First-principles data

Task: estimate the rev-vdW-DF2 result for NiCd in #62 (remark: doubtful: it includes the strain energy of another functional's geometry).
Answer: ΔEf 0.1 eV/atom

Q: What does r²SCAN+D3(BJ)-ATM give for RuPdGaAl in F-43m?
A: The ΔEf is -0.7 eV/atom.

Q: What does DFT-r2SCAN give for NbV2C in #63?
A: The ΔEf is -0.5 eV/atom.

Task: estimate the DFT-PBEsol result for Zn2Ge2Bi3As in #5.
Answer: ΔEf 0.1 eV/atom

Q: What does AM05 give for MnCrB2 in #38 (remark: doubtful: it includes the strain energy of another functional's geometry)?
A: The ΔEf is -0.5 eV/atom.

Task: estimate the r²SCAN+SOC result for Y3GaInN5 in #44 (remark: doubtful: it includes the strain energy of another functional's geometry).
Answer: ΔEf -1.1 eV/atom

Task: estimate the DFT-r2SCAN result for Al2Si2O7 in #12.
Answer: ΔEf -3.1 eV/atom
Experiment gives Al2Si2O7 (phase not stated) a formation enthalpy of -767.5 kcal/mol (298 K).

Task: estimate the WC result for ZrNbCO in #123.
Answer: ΔEf -1.5 eV/atom

Task: estimate the r²SCAN+SOC result for Ti3WC3N in #160 (remark: doubtful: it includes the strain energy of another functional's geometry).
Answer: ΔEf -1.0 eV/atom

Q: What does MACE-MPA-0 (machine-learned potential) give for RhCu in #221?
A: The ΔEf is 0.2 eV/atom.

Task: estimate the DFT-r2SCAN result for Cd5HgO6 in #12.
Answer: ΔEf -1.1 eV/atom

Task: estimate the DFT-r2SCAN result for Ca2Cu3Sb in #166.
Answer: ΔEf -0.3 eV/atom

Task: estimate the r²SCAN+D3(BJ)-ATM result for Ca2Zn2AsS2Cl in #44 (remark: doubtful: it includes the strain energy of another functional's geometry).
Answer: ΔEf -1.4 eV/atom

Task: estimate the DFT-r2SCAN result for Ta4Pd3Pt3 in Cmmm.
Answer: ΔEf -0.5 eV/atom

Task: estimate the DFT-r2SCAN result for Ta2Zr2MoP5 in #187.
Answer: ΔEf -1.0 eV/atom

Q: What does RPA@r²SCAN give for SiSe2 in #140?
A: The ΔEf is -0.5 eV/atom.
Experiment gives SiSe2 (Ibam) a formation enthalpy of -180 kJ/mol (298 K, thermochemical tables).

Task: estimate the DFT-HSE06 result for Zr6CuP2 in #189 (remark: doubtful: it includes the strain energy of another functional's geometry).
Answer: ΔEf -0.8 eV/atom

Q: What does DFT-r2SCAN give for Mg4SeTe3 in I-42m?
A: The ΔEf is -1.2 eV/atom.

Task: estimate the DFT (LDA) result for LaScNi2Al2 in #164.
Answer: ΔEf -0.5 eV/atom

Q: What does DFT-HSE06 give for Al2Sn2Se3S in Fmm2?
A: The ΔEf is -0.7 eV/atom.

Task: estimate the DFT-HSE06 result for Ru7Al in P-6m2 (remark: doubtful: it includes the strain energy of another functional's geometry).
Answer: ΔEf -0.1 eV/atom

Q: What does vdW-DF2 give for Ga2Te2Se in #8?
A: The ΔEf is -0.3 eV/atom.

Task: estimate the DFT (LDA) result for Hf2ZnGa5 in #65.
Answer: ΔEf -0.4 eV/atom

Q: What does AM05 give for Pb4SSe2Te in #160?
A: The ΔEf is -0.3 eV/atom.

Task: estimate the SevenNet-0 (machine-learned potential) result for ZrC in #191.
Answer: ΔEf 0.0 eV/atom
Experimentally, ZrC (cubic, Fm-3m) has a formation enthalpy of -197 kJ/mol.

Task: estimate the PBEsol+D3(BJ) result for CsAuTeSe2 in #15.
Answer: ΔEf -0.4 eV/atom

Q: What does HSE06+D3(BJ) give for AuAsCO in #11?
A: The ΔEf is 0.1 eV/atom.

Q: What does DFT-r2SCAN give for Ta2HfNbC2 in P-1?
A: The ΔEf is -0.7 eV/atom.

Q: What does DFT-r2SCAN give for LuScN2 in #12?
A: The ΔEf is -2.1 eV/atom.

Task: estimate the DFT-PBEsol result for MgCd2Se2Te in #44.
Answer: ΔEf -0.7 eV/atom

Task: estimate the r²SCAN+rVV10 result for Ca6GeO8 in #225 (remark: doubtful: it includes the strain energy of another functional's geometry).
Answer: ΔEf -3.0 eV/atom

Q: What does DFT-HSE06 give for Re2N in #194?
A: The ΔEf is 0.0 eV/atom.
In experiments on Re2N (phase not stated), the formation enthalpy is 4.1 kJ/mol, or 0.014 eV/atom (298 K).